DFT results

Compound, Symmetry, Functional, Result, measured
vacancy-ordered double perovskite Rb2TiBr6, -, "an optimally tuned hybrid (PBE-based, with a spin-orbit correction)", "calculated excess of the least direct gap over the band gap, by the optimally tuned hybrid 0.03 eV", -
BaCu2Ge2, I4/mmm, r2SCAN, shear modulus 36 GPa; Young's modulus 91 GPa, -
TlYTe2, "R-3m, No. 166", r²SCAN+rVV10, volume 34 Å³ per atom, -
Zn2VN3, "Cmc2_1, No. 36", DD-r²SCANH with spin-orbit coupling, calculated band gap 2.3 eV, "Zn2VN3 (alloy, P63mc): band gap 2.15 eV (film, optical transmittance edge)"